Relaxed structures from a DFT study of interstitial K in HfO2 (P42/nmc)

They can include metastable forms and reference structures, such as a clean host or a free molecule. Learned potentials proposed many of the starting structures, and made any amorphous part.

A periodic cell (Hf20KO40, charge +1), relaxed in r2SCAN with forces of up to 0.15 eV/Å left:
61
Lattice="3.5764 7.1528 -5.2019 3.5764 7.1528 5.2019 7.1528 -3.5764 -5.2019" pbc="T T T"
O 9.741 2.661 -8.039
O 8.028 4.51 -7.557
Hf 9.849 4.409 -6.56
Hf 6.299 4.488 -6.464
O 6.333 6.344 -5.635
O 6.179 2.658 -5.494
O 9.893 2.678 -5.473
O 13.362 9.733 -5.477
O 9.87 6.109 -5.406
O 4.484 4.464 -5.052
O 8.058 0.953 -4.975
O 8.03 4.386 -4.984
O 11.48 8.03 -4.907
O 8.406 8.016 -4.774
Hf 11.606 9.828 -3.976
Hf 8.216 9.953 -3.958
Hf 7.911 -0.719 -3.896
Hf 4.507 2.71 -3.942
Hf 8.051 2.673 -3.854
Hf 4.265 6.111 -3.921
Hf 8.174 6.066 -3.89
Hf 11.582 6.281 -3.888
K 6.243 8.019 -3.918
O 6.231 5.848 -3.088
O 6.273 10.175 -3.057
O 2.67 2.54 -3.003
O 9.84 2.546 -2.903
O 6.254 2.796 -2.921
O 9.884 9.783 -2.859
O 6.263 -0.943 -2.78
O 9.833 6.246 -2.783
O 4.327 4.411 -2.424
O 8.179 11.647 -2.433
O 4.579 0.926 -2.316
O 7.963 0.912 -2.341
O 8.129 4.418 -2.345
O 11.622 7.941 -2.335
O 4.559 7.92 -2.198
O 7.933 8.025 -2.213
Hf 2.697 0.88 -1.636
Hf 6.209 4.464 -1.484
Hf 6.312 11.606 -1.473
Hf 9.787 8.07 -1.368
Hf 2.629 4.434 -1.262
Hf 6.253 0.827 -1.151
Hf 9.841 4.499 -1.153
Hf 6.248 8.03 -0.992
O 2.631 2.568 -0.418
O 6.285 2.754 -0.293
O 6.307 6.145 -0.331
O 6.196 9.921 -0.331
O 9.796 6.375 -0.202
O 4.443 4.461 0.152
O 8.162 4.462 0.278
O 4.586 8.021 0.378
O 7.931 8.049 0.359
O 0.503 0.893 0.455
Hf 4.437 6.211 1.268
Hf 8.087 6.214 1.302
O 6.275 6.361 2.198
O 4.381 7.967 2.918

A periodic cell (Hf20KO40, charge -1), relaxed in r2SCAN with forces of up to 0.11 eV/Å left:
61
Lattice="3.5764 7.1528 -5.2019 3.5764 7.1528 5.2019 7.1528 -3.5764 -5.2019" pbc="T T T"
O 9.724 2.713 -8.022
O 8.011 4.529 -7.566
Hf 9.842 4.41 -6.578
Hf 6.304 4.473 -6.448
O 6.367 6.337 -5.651
O 6.163 2.638 -5.489
O 9.937 2.692 -5.481
O 13.312 9.737 -5.5
O 9.899 6.086 -5.388
O 4.507 4.47 -5.088
O 8.113 0.968 -4.973
O 8.004 4.352 -5.005
O 11.465 8.01 -4.874
O 8.428 8.003 -4.78
Hf 4.484 2.728 -3.961
Hf 11.604 9.83 -3.985
Hf 8.203 9.917 -3.95
Hf 7.949 -0.751 -3.886
Hf 4.273 6.134 -3.929
Hf 8.13 6.076 -3.9
Hf 11.552 6.27 -3.857
K 6.246 8.017 -3.921
Hf 8.045 2.666 -3.839
O 6.203 5.829 -3.083
O 2.658 2.504 -3.015
O 6.299 10.188 -3.037
O 9.855 2.538 -2.931
O 6.234 2.801 -2.942
O 9.82 6.25 -2.751
O 9.902 9.741 -2.836
O 6.255 -0.944 -2.748
O 4.298 4.368 -2.441
O 8.211 11.695 -2.449
O 4.582 0.934 -2.301
O 7.974 0.949 -2.309
O 8.115 4.377 -2.325
O 11.631 7.92 -2.324
O 4.556 7.983 -2.196
O 7.931 8.024 -2.207
Hf 2.694 0.878 -1.632
Hf 6.177 4.454 -1.498
Hf 6.344 11.617 -1.494
Hf 9.781 8.062 -1.376
Hf 2.624 4.429 -1.239
Hf 6.262 0.804 -1.134
Hf 9.829 4.522 -1.143
Hf 6.243 8.046 -1.002
O 2.622 2.563 -0.423
O 6.277 6.148 -0.36
O 6.335 2.747 -0.311
O 6.224 9.937 -0.333
O 9.77 6.392 -0.184
O 4.434 4.447 0.122
O 8.166 4.484 0.298
O 0.489 0.896 0.436
O 4.62 8.026 0.39
O 7.904 8.051 0.366
Hf 4.452 6.19 1.238
Hf 8.113 6.229 1.322
O 6.284 6.409 2.17
O 4.371 7.969 2.927

A periodic cell (Hf20KO40, charge -1, atomic moments summing to 1.8 μB), relaxed in r2SCAN with forces of up to 0.22 eV/Å left:
61
Lattice="3.5764 7.1528 -5.2019 3.5764 7.1528 5.2019 7.1528 -3.5764 -5.2019" pbc="T T T"
O 9.615 2.691 -8.001
O 10.021 6.221 -7.878
O 8.085 4.708 -7.498
Hf 9.888 4.383 -6.552
Hf 6.35 4.52 -6.468
Hf 9.897 7.898 -6.297
O 6.545 6.366 -5.638
O 10.094 2.645 -5.536
O 6.022 2.718 -5.52
O 13.269 9.804 -5.52
O 9.887 6.038 -5.319
O 4.509 4.654 -5.14
O 8.069 1.112 -5.012
O 8.042 4.247 -5.02
O 11.512 7.947 -4.841
O 7.573 -2.639 -4.704
O 8.524 8.001 -4.701
Hf 4.424 2.858 -4.086
Hf 11.625 9.846 -4.124
Hf 8.019 -0.659 -3.981
Hf 8.083 6.015 -3.985
K 6.262 8.041 -3.907
Hf 4.23 6.225 -3.831
Hf 8.285 9.863 -3.832
Hf 4.647 -0.844 -3.726
Hf 8.04 2.679 -3.69
Hf 11.454 6.219 -3.727
O 6.216 5.777 -3.118
O 6.305 10.304 -3.103
O 2.682 2.51 -3.035
O 9.941 2.569 -2.97
O 6.149 2.782 -2.956
O 10.055 9.817 -2.796
O 9.653 6.292 -2.677
O 4.256 4.422 -2.495
O 8.27 11.672 -2.497
O 8.014 1.035 -2.294
O 8.085 4.328 -2.303
O 11.588 7.791 -2.276
O 4.623 0.775 -2.203
O 4.585 7.771 -2.183
O 7.938 8.322 -2.175
Hf 2.685 0.892 -1.66
Hf 6.112 4.415 -1.512
Hf 6.413 11.685 -1.514
Hf 2.6 4.416 -1.264
Hf 9.787 8.132 -1.346
Hf 9.777 4.627 -1.099
Hf 6.259 8.054 -0.951
O 2.415 2.567 -0.428
O 6.14 6.115 -0.414
O 6.367 9.99 -0.401
O 6.4 2.72 -0.311
O 9.789 6.48 -0.113
O 4.438 4.286 0.068
O 8.147 4.585 0.342
O 4.645 8.047 0.43
O 7.877 8.053 0.429
Hf 4.518 6.089 1.112
O 6.265 6.427 2.16
O 4.323 8.155 2.997

A periodic cell (Hf20KO40, charge -2, atomic moments summing to 2.5 μB), relaxed in r2SCAN with forces of up to 0.20 eV/Å left:
61
Lattice="3.5764 7.1528 -5.2019 3.5764 7.1528 5.2019 7.1528 -3.5764 -5.2019" pbc="T T T"
O 9.511 2.552 -7.937
O 9.991 6.201 -7.879
O 8.046 4.574 -7.646
Hf 6.354 4.445 -6.475
Hf 9.86 4.384 -6.52
Hf 9.925 7.909 -6.3
O 6.591 6.309 -5.75
O 6.038 2.638 -5.568
O 9.972 2.688 -5.414
O 9.798 6.084 -5.362
O 13.192 9.754 -5.434
O 4.516 4.583 -5.135
O 8.011 4.286 -5.031
O 8.164 1.048 -4.883
O 8.378 8.06 -4.867
O 7.524 -2.717 -4.702
O 11.342 8.032 -4.705
Hf 11.464 10.037 -4.072
Hf 4.509 2.787 -4.027
Hf 8.081 6.085 -3.955
Hf 8.296 9.948 -3.957
Hf 8.031 -0.733 -3.943
K 6.19 7.968 -3.947
Hf 4.69 -0.825 -3.817
Hf 4.113 6.135 -3.798
Hf 11.57 6.271 -3.754
Hf 8.157 2.704 -3.737
O 6.165 5.715 -3.218
O 2.742 2.455 -3.034
O 6.259 2.85 -3.035
O 6.347 10.098 -2.895
O 9.982 2.658 -2.834
O 9.755 6.151 -2.762
O 9.934 9.569 -2.787
O 8.262 11.716 -2.484
O 4.721 0.905 -2.37
O 4.262 4.363 -2.445
O 8.108 4.376 -2.347
O 7.884 7.818 -2.273
O 8.064 1.025 -2.245
O 4.5 7.716 -2.23
O 11.574 7.612 -2.113
Hf 2.829 0.914 -1.625
Hf 6.177 4.482 -1.545
Hf 6.443 11.675 -1.464
Hf 9.675 8.007 -1.375
Hf 2.575 4.463 -1.212
Hf 9.866 4.524 -1.181
Hf 6.185 8.132 -1.037
O 6.014 6.194 -0.492
O 2.529 2.565 -0.369
O 6.336 2.743 -0.398
O 6.198 10.026 -0.277
O 9.871 6.411 -0.125
O 4.343 4.393 0.092
O 8.087 4.679 0.173
O 7.922 8.045 0.273
O 4.513 8.076 0.376
Hf 4.574 6.159 1.141
O 6.353 6.525 2.069
O 4.472 8.089 3.032

A periodic cell (Hf20KO40, atomic moments summing to 0.9 μB), relaxed in r2SCAN:
61
Lattice="3.5764 7.1528 -5.2019 3.5764 7.1528 5.2019 7.1528 -3.5764 -5.2019" pbc="T T T"
O 9.736 2.682 -8.032
O 8.02 4.52 -7.557
Hf 9.844 4.409 -6.569
Hf 6.297 4.482 -6.458
O 6.33 6.343 -5.64
O 6.169 2.65 -5.495
O 9.906 2.686 -5.473
O 13.339 9.738 -5.49
O 9.892 6.098 -5.401
O 4.491 4.469 -5.065
O 8.08 0.959 -4.982
O 8.011 4.377 -4.991
O 11.483 8.019 -4.897
O 8.419 8.006 -4.783
Hf 4.497 2.723 -3.954
Hf 11.608 9.826 -3.978
Hf 8.2 9.928 -3.951
Hf 7.934 -0.738 -3.898
Hf 8.05 2.671 -3.852
Hf 4.282 6.135 -3.921
Hf 8.146 6.079 -3.895
Hf 11.568 6.272 -3.876
K 6.244 8.023 -3.917
O 6.223 5.84 -3.075
O 2.667 2.525 -3.01
O 6.28 10.191 -3.048
O 9.848 2.546 -2.915
O 6.244 2.796 -2.934
O 9.893 9.766 -2.852
O 6.266 -0.95 -2.766
O 9.825 6.253 -2.77
O 4.318 4.391 -2.428
O 8.189 11.668 -2.434
O 4.582 0.92 -2.308
O 7.968 0.937 -2.33
O 8.122 4.394 -2.333
O 11.63 7.933 -2.336
O 4.558 7.929 -2.192
O 7.936 8.037 -2.208
Hf 2.696 0.881 -1.634
Hf 6.196 4.453 -1.485
Hf 6.322 11.612 -1.477
Hf 9.794 8.069 -1.374
Hf 2.63 4.437 -1.255
Hf 9.831 4.511 -1.15
Hf 6.263 0.814 -1.148
Hf 6.249 8.032 -0.996
O 2.63 2.569 -0.425
O 6.31 2.745 -0.303
O 6.3 6.142 -0.339
O 6.205 9.923 -0.335
O 9.775 6.385 -0.198
O 4.436 4.453 0.139
O 8.163 4.47 0.292
O 0.49 0.9 0.444
O 4.604 8.017 0.386
O 7.913 8.05 0.367
Hf 4.444 6.194 1.256
Hf 8.102 6.221 1.313
O 6.279 6.377 2.191
O 4.377 7.975 2.923

A periodic cell (Hf20KO40, charge -3), relaxed in r2SCAN with forces of up to 0.19 eV/Å left:
61
Lattice="3.5764 7.1528 -5.2019 3.5764 7.1528 5.2019 7.1528 -3.5764 -5.2019" pbc="T T T"
O 9.791 3.259 -8.29
O 8.056 4.778 -7.435
Hf 9.914 4.405 -6.592
Hf 6.287 4.463 -6.553
O 10.203 2.596 -5.802
O 6.452 6.283 -5.562
O 6.229 2.614 -5.384
O 9.862 6.09 -5.378
O 4.609 4.495 -5.224
O 8.175 0.964 -5.023
O 8.193 4.195 -5.013
O 11.446 8.009 -5.007
O 8.585 7.949 -4.524
Hf 11.743 9.797 -4.104
Hf 4.331 2.921 -3.965
Hf 8.181 5.907 -3.992
Hf 4.233 6.041 -3.971
Hf 7.95 -0.798 -3.93
Hf 8.252 9.897 -3.866
Hf 7.829 2.595 -3.781
Hf 11.606 6.388 -3.837
K 6.352 7.902 -3.759
O 9.76 2.288 -3.228
O 6.289 5.696 -3.09
O 6.245 10.173 -3.037
O 6.307 -0.83 -2.768
O 2.639 2.499 -2.821
O 6.046 2.695 -2.802
O 10.033 9.922 -2.809
O 9.77 6.334 -2.729
O 11.797 8.25 -2.502
O 8.141 11.592 -2.462
O 8.174 4.299 -2.373
O 4.307 4.464 -2.417
O 7.903 0.973 -2.345
O 4.638 8.256 -2.196
O 4.387 0.643 -2.022
O 8.041 8.363 -1.972
Hf 6.265 11.696 -1.556
Hf 2.387 0.843 -1.503
Hf 6.205 4.475 -1.383
Hf 10.06 8.076 -1.389
Hf 2.644 4.152 -1.209
Hf 6.159 0.805 -1.134
Hf 9.851 4.772 -1.125
Hf 6.297 8.185 -0.922
O 9.736 2.716 -0.489
O 6.157 6.25 -0.427
O 3.045 2.412 -0.257
O 6.33 2.716 -0.27
O 6.184 10.06 -0.235
O 9.586 6.558 -0.045
O 4.556 4.383 0.151
O 0.733 0.905 0.269
O 8.053 4.587 0.265
O 4.596 8.122 0.407
O 7.636 8.144 0.66
Hf 4.388 6.219 1.138
Hf 8.052 6.314 1.493
O 6.144 6.269 2.239
O 4.17 7.698 2.811

A periodic cell (Hf20KO40, charge +1), relaxed in HSE06:
61
Lattice="3.5764 7.1528 -5.2019 3.5764 7.1528 5.2019 7.1528 -3.5764 -5.2019" pbc="T T T"
O 9.741 2.664 -8.024
O 8.028 4.508 -7.575
Hf 9.848 4.407 -6.563
Hf 6.297 4.487 -6.465
O 6.335 6.339 -5.617
O 6.182 2.658 -5.476
O 9.893 2.677 -5.455
O 13.36 9.732 -5.459
O 9.868 6.108 -5.39
O 4.487 4.468 -5.067
O 8.06 0.952 -4.991
O 8.027 4.386 -5
O 11.487 8.028 -4.928
O 8.393 8.018 -4.788
Hf 11.606 9.827 -3.979
Hf 8.216 9.953 -3.953
Hf 7.913 -0.72 -3.899
Hf 4.507 2.71 -3.944
Hf 8.05 2.673 -3.85
Hf 4.265 6.114 -3.917
Hf 8.172 6.065 -3.892
Hf 11.582 6.282 -3.886
K 6.244 8.019 -3.917
O 6.232 5.862 -3.074
O 2.671 2.546 -2.986
O 6.271 10.159 -3.042
O 9.84 2.55 -2.885
O 6.252 2.791 -2.902
O 6.266 -0.946 -2.765
O 9.829 6.249 -2.768
O 9.884 9.783 -2.843
O 7.963 0.915 -2.362
O 4.327 4.412 -2.439
O 8.129 4.414 -2.364
O 11.621 7.945 -2.353
O 8.178 11.644 -2.447
O 4.574 0.921 -2.337
O 4.555 7.918 -2.216
O 7.938 8.031 -2.232
Hf 2.696 0.879 -1.634
Hf 6.208 4.467 -1.48
Hf 6.312 11.601 -1.47
Hf 9.789 8.071 -1.369
Hf 2.628 4.433 -1.263
Hf 6.251 0.826 -1.155
Hf 9.844 4.499 -1.157
Hf 6.249 8.032 -0.998
O 2.627 2.572 -0.399
O 6.289 2.753 -0.273
O 6.302 6.15 -0.309
O 6.203 9.917 -0.307
O 9.797 6.377 -0.187
O 4.44 4.456 0.137
O 8.159 4.463 0.261
O 7.934 8.047 0.343
O 0.519 0.894 0.44
O 4.581 8.022 0.361
Hf 4.436 6.209 1.268
Hf 8.087 6.211 1.305
O 6.274 6.356 2.215
O 4.384 7.972 2.894

A periodic cell (Hf20KO40, net moment 1 μB), relaxed in HSE06 with forces of up to 0.17 eV/Å left:
61
Lattice="3.5764 7.1528 -5.2019 3.5764 7.1528 5.2019 7.1528 -3.5764 -5.2019" pbc="T T T"
O 9.736 2.682 -8.019
O 8.021 4.517 -7.577
Hf 9.843 4.407 -6.568
Hf 6.299 4.482 -6.458
O 6.329 6.336 -5.619
O 6.173 2.651 -5.475
O 9.905 2.685 -5.455
O 13.339 9.735 -5.471
O 9.888 6.092 -5.382
O 4.494 4.473 -5.08
O 8.079 0.959 -4.998
O 8.011 4.378 -5.005
O 11.484 8.018 -4.915
O 8.402 8.006 -4.789
Hf 4.498 2.723 -3.955
Hf 11.607 9.827 -3.987
Hf 8.201 9.927 -3.952
Hf 7.936 -0.736 -3.899
Hf 4.283 6.137 -3.922
Hf 8.146 6.079 -3.896
Hf 11.565 6.272 -3.877
K 6.244 8.024 -3.918
Hf 8.052 2.671 -3.847
O 6.223 5.857 -3.067
O 2.667 2.529 -2.995
O 6.281 10.174 -3.04
O 9.849 2.546 -2.897
O 6.243 2.797 -2.916
O 6.27 -0.953 -2.75
O 9.82 6.257 -2.753
O 9.893 9.767 -2.837
O 8.193 11.663 -2.452
O 4.313 4.394 -2.448
O 8.123 4.394 -2.352
O 11.63 7.936 -2.356
O 4.578 0.917 -2.332
O 7.964 0.938 -2.348
O 4.553 7.93 -2.212
O 7.94 8.041 -2.227
Hf 2.697 0.878 -1.632
Hf 6.193 4.461 -1.483
Hf 6.323 11.604 -1.477
Hf 9.795 8.072 -1.375
Hf 2.63 4.438 -1.251
Hf 9.839 4.511 -1.151
Hf 6.254 0.812 -1.146
Hf 6.248 8.032 -0.996
O 2.628 2.572 -0.406
O 6.311 2.747 -0.286
O 6.296 6.147 -0.316
O 6.21 9.919 -0.312
O 9.778 6.39 -0.18
O 4.434 4.448 0.124
O 8.165 4.472 0.273
O 0.507 0.902 0.436
O 4.601 8.018 0.372
O 7.917 8.049 0.352
Hf 4.444 6.193 1.255
Hf 8.1 6.219 1.315
O 6.277 6.374 2.206
O 4.381 7.98 2.9

A periodic cell (Hf20KO40, charge -1, net moment 2 μB), relaxed in HSE06:
61
Lattice="3.5764 7.1528 -5.2019 3.5764 7.1528 5.2019 7.1528 -3.5764 -5.2019" pbc="T T T"
O 9.618 2.692 -7.988
O 10.017 6.218 -7.87
O 8.083 4.703 -7.511
Hf 9.885 4.382 -6.554
Hf 6.35 4.515 -6.467
Hf 9.889 7.895 -6.303
O 6.532 6.361 -5.622
O 10.088 2.647 -5.522
O 6.028 2.716 -5.508
O 13.269 9.801 -5.509
O 9.886 6.038 -5.31
O 4.514 4.651 -5.149
O 8.072 1.108 -5.025
O 8.041 4.252 -5.032
O 11.51 7.949 -4.857
O 7.594 -2.641 -4.726
O 8.503 8.003 -4.72
Hf 4.427 2.854 -4.083
Hf 11.624 9.846 -4.12
Hf 8.017 -0.662 -3.982
Hf 8.085 6.018 -3.986
K 6.26 8.041 -3.906
Hf 4.234 6.223 -3.829
Hf 8.283 9.867 -3.83
Hf 4.642 -0.846 -3.729
Hf 8.041 2.679 -3.695
Hf 11.459 6.219 -3.73
O 6.22 5.797 -3.097
O 6.304 10.281 -3.082
O 2.685 2.513 -3.02
O 9.938 2.567 -2.954
O 6.153 2.786 -2.941
O 10.05 9.815 -2.786
O 9.656 6.297 -2.669
O 4.254 4.421 -2.504
O 8.272 11.67 -2.507
O 8.014 1.034 -2.303
O 8.087 4.329 -2.313
O 11.591 7.797 -2.289
O 4.615 0.783 -2.225
O 4.58 7.785 -2.198
O 7.942 8.309 -2.192
Hf 2.684 0.892 -1.651
Hf 6.11 4.421 -1.506
Hf 6.417 11.678 -1.51
Hf 2.6 4.419 -1.26
Hf 9.79 8.133 -1.347
Hf 9.786 4.627 -1.105
Hf 6.257 8.054 -0.96
O 2.43 2.571 -0.411
O 6.147 6.121 -0.39
O 6.361 9.985 -0.377
O 6.398 2.72 -0.302
O 9.789 6.481 -0.105
O 4.435 4.289 0.061
O 8.15 4.582 0.325
O 4.643 8.05 0.415
O 7.877 8.052 0.413
Hf 4.516 6.094 1.117
O 6.263 6.426 2.176
O 4.329 8.149 2.973

A periodic cell (Hf20KO40, charge -2, net moment 3 μB), relaxed in HSE06 with forces of up to 0.12 eV/Å left:
61
Lattice="3.5764 7.1528 -5.2019 3.5764 7.1528 5.2019 7.1528 -3.5764 -5.2019" pbc="T T T"
O 9.486 2.6 -7.949
O 9.851 6.18 -7.832
O 7.961 4.554 -7.724
Hf 9.746 4.364 -6.613
Hf 6.332 4.358 -6.473
Hf 9.882 7.868 -6.278
O 6.632 6.267 -5.784
O 10.12 2.733 -5.526
O 13.169 9.726 -5.467
O 6.26 2.561 -5.448
O 9.87 6.017 -5.338
O 4.61 4.552 -5.226
O 8.071 4.256 -5.078
O 8.495 0.973 -4.796
O 8.374 7.97 -4.827
O 7.469 -2.723 -4.685
O 11.27 8.051 -4.667
Hf 11.425 10.036 -4.082
Hf 4.464 2.833 -3.976
Hf 8.112 6.014 -3.964
K 6.123 7.93 -3.984
Hf 8.234 9.936 -4.015
Hf 7.916 -0.696 -3.842
Hf 8.012 2.622 -3.759
Hf 4.08 6.041 -3.847
Hf 11.578 6.309 -3.721
O 6.198 5.71 -3.259
O 6.21 2.885 -2.951
O 2.734 2.555 -2.925
O 9.945 2.633 -2.888
O 9.875 9.59 -2.759
O 6.326 9.991 -2.797
O 9.743 6.162 -2.746
O 8.274 11.706 -2.545
O 4.693 0.949 -2.41
O 4.329 4.431 -2.429
O 8.122 4.352 -2.401
O 7.819 7.777 -2.29
O 8.039 0.981 -2.206
O 4.479 7.882 -2.2
O 11.548 7.638 -2.043
Hf 2.843 0.884 -1.637
Hf 6.22 4.523 -1.505
Hf 6.455 11.678 -1.51
Hf 9.604 8.006 -1.398
Hf 2.626 4.42 -1.229
Hf 9.856 4.51 -1.183
Hf 6.156 8.246 -1.053
O 6.067 6.281 -0.525
O 6.296 2.715 -0.388
O 2.782 2.524 -0.346
O 6.17 10.1 -0.206
O 9.846 6.424 -0.126
O 4.442 4.433 0.073
O 8.038 4.677 0.114
O 7.885 8.129 0.225
O 4.701 8.128 0.465
Hf 4.535 6.202 1.117
Hf 8.205 6.366 1.324
O 6.335 6.561 2.048
O 4.473 8.108 3.062

A periodic cell (Hf20KO40, charge -1), relaxed in HSE06 with forces of up to 0.16 eV/Å left:
61
Lattice="3.5764 7.1528 -5.2019 3.5764 7.1528 5.2019 7.1528 -3.5764 -5.2019" pbc="T T T"
O 9.722 2.711 -8.008
O 8.011 4.528 -7.585
Hf 9.841 4.409 -6.577
Hf 6.307 4.469 -6.446
O 6.363 6.328 -5.633
O 6.165 2.638 -5.467
O 9.935 2.692 -5.461
O 13.312 9.734 -5.485
O 9.896 6.082 -5.371
O 4.509 4.476 -5.101
O 8.111 0.967 -4.991
O 8.004 4.351 -5.018
O 11.467 8.011 -4.891
O 8.411 8.002 -4.79
Hf 4.485 2.729 -3.963
Hf 11.603 9.834 -3.993
Hf 8.204 9.913 -3.95
Hf 7.95 -0.754 -3.886
Hf 4.275 6.14 -3.926
Hf 8.129 6.078 -3.902
Hf 11.548 6.269 -3.86
K 6.244 8.017 -3.921
Hf 8.046 2.665 -3.836
O 6.206 5.847 -3.072
O 2.658 2.509 -3
O 6.299 10.17 -3.03
O 9.857 2.536 -2.912
O 6.234 2.801 -2.923
O 9.905 9.745 -2.822
O 6.257 -0.946 -2.733
O 9.817 6.254 -2.733
O 4.294 4.373 -2.459
O 8.215 11.689 -2.466
O 4.577 0.931 -2.326
O 7.974 0.952 -2.327
O 8.115 4.376 -2.342
O 11.633 7.924 -2.344
O 4.549 7.981 -2.212
O 7.937 8.027 -2.225
Hf 2.695 0.875 -1.627
Hf 6.173 4.463 -1.494
Hf 6.347 11.603 -1.492
Hf 9.781 8.068 -1.379
Hf 2.626 4.431 -1.234
Hf 6.253 0.799 -1.136
Hf 9.837 4.525 -1.144
Hf 6.242 8.047 -1.005
O 2.623 2.569 -0.406
O 6.336 2.745 -0.297
O 6.276 6.154 -0.336
O 6.226 9.931 -0.307
O 9.772 6.398 -0.168
O 4.433 4.442 0.108
O 8.166 4.487 0.278
O 0.505 0.897 0.425
O 4.618 8.026 0.378
O 7.906 8.049 0.353
Hf 4.453 6.187 1.235
Hf 8.112 6.227 1.325
O 6.282 6.406 2.185
O 4.376 7.973 2.903

A periodic cell (Hf20KO40, charge -3), relaxed in HSE06 with forces of up to 0.12 eV/Å left:
61
Lattice="3.5764 7.1528 -5.2019 3.5764 7.1528 5.2019 7.1528 -3.5764 -5.2019" pbc="T T T"
O 9.779 3.274 -8.283
O 8.059 4.797 -7.43
Hf 9.924 4.414 -6.585
Hf 6.294 4.456 -6.554
O 10.198 2.592 -5.801
O 6.487 6.286 -5.549
O 6.228 2.615 -5.374
O 9.849 6.093 -5.372
O 4.616 4.51 -5.243
O 8.18 0.975 -5.023
O 8.192 4.19 -5.024
O 11.441 7.985 -5.033
O 8.572 7.949 -4.532
Hf 11.764 9.764 -4.117
Hf 4.315 2.942 -3.968
Hf 8.177 5.894 -4.008
Hf 4.2 6.022 -3.961
Hf 7.949 -0.792 -3.94
Hf 8.262 9.902 -3.867
Hf 7.822 2.6 -3.77
Hf 11.605 6.382 -3.839
K 6.345 7.89 -3.753
O 9.761 2.287 -3.213
O 6.299 5.704 -3.072
O 6.243 10.164 -3.032
O 6.312 -0.831 -2.772
O 2.636 2.501 -2.809
O 6.045 2.699 -2.785
O 10.042 9.929 -2.805
O 9.764 6.344 -2.729
O 11.779 8.233 -2.505
O 8.142 11.587 -2.471
O 7.904 0.971 -2.354
O 8.188 4.302 -2.389
O 4.323 4.473 -2.407
O 4.638 8.255 -2.206
O 4.38 0.644 -2.038
O 8.043 8.369 -1.988
Hf 2.385 0.833 -1.497
Hf 6.27 11.688 -1.542
Hf 6.222 4.472 -1.37
Hf 10.053 8.083 -1.382
Hf 2.637 4.143 -1.217
Hf 6.152 0.809 -1.145
Hf 9.856 4.79 -1.126
Hf 6.302 8.175 -0.926
O 9.746 2.732 -0.49
O 6.164 6.246 -0.395
O 6.328 2.708 -0.257
O 3.041 2.408 -0.245
O 6.185 10.042 -0.232
O 9.59 6.567 -0.031
O 4.558 4.379 0.146
O 8.054 4.58 0.248
O 0.738 0.899 0.262
O 4.584 8.121 0.387
O 7.636 8.152 0.654
Hf 4.384 6.214 1.139
Hf 8.043 6.311 1.49
O 6.134 6.276 2.259
O 4.17 7.726 2.791

A periodic cell (Hf20KO40, charge +1), relaxed in DD-RSH-CAM:
61
Lattice="3.5764 7.1528 -5.2019 3.5764 7.1528 5.2019 7.1528 -3.5764 -5.2019" pbc="T T T"
O 9.742 2.665 -8.03
O 8.027 4.509 -7.57
Hf 9.848 4.409 -6.564
Hf 6.296 4.486 -6.463
O 6.334 6.34 -5.622
O 6.18 2.657 -5.481
O 9.894 2.679 -5.46
O 13.361 9.731 -5.461
O 9.868 6.108 -5.392
O 4.486 4.467 -5.061
O 8.061 0.951 -4.986
O 8.027 4.387 -4.994
O 11.482 8.028 -4.923
O 8.392 8.019 -4.785
Hf 11.607 9.827 -3.979
Hf 8.215 9.954 -3.953
Hf 7.911 -0.721 -3.899
Hf 4.507 2.709 -3.944
Hf 8.05 2.673 -3.85
Hf 4.266 6.112 -3.917
Hf 8.173 6.066 -3.892
Hf 11.583 6.282 -3.887
K 6.244 8.02 -3.917
O 6.233 5.864 -3.075
O 2.671 2.542 -2.989
O 6.27 10.16 -3.046
O 9.84 2.544 -2.89
O 6.252 2.796 -2.907
O 6.265 -0.945 -2.77
O 9.83 6.249 -2.773
O 9.884 9.783 -2.849
O 7.961 0.914 -2.36
O 4.327 4.413 -2.437
O 8.131 4.415 -2.362
O 8.178 11.644 -2.445
O 4.574 0.921 -2.332
O 11.623 7.943 -2.349
O 4.555 7.92 -2.211
O 7.938 8.031 -2.226
Hf 2.695 0.879 -1.637
Hf 6.209 4.467 -1.484
Hf 6.31 11.6 -1.474
Hf 9.79 8.07 -1.37
Hf 2.63 4.434 -1.262
Hf 6.25 0.828 -1.151
Hf 9.844 4.498 -1.153
Hf 6.249 8.03 -0.995
O 2.628 2.572 -0.405
O 6.288 2.755 -0.275
O 6.302 6.149 -0.313
O 6.203 9.917 -0.312
O 9.797 6.377 -0.188
O 4.44 4.457 0.142
O 8.165 4.462 0.266
O 7.931 8.046 0.347
O 0.52 0.893 0.442
O 4.584 8.022 0.364
Hf 4.436 6.21 1.269
Hf 8.087 6.212 1.305
O 6.274 6.36 2.212
O 4.383 7.972 2.898
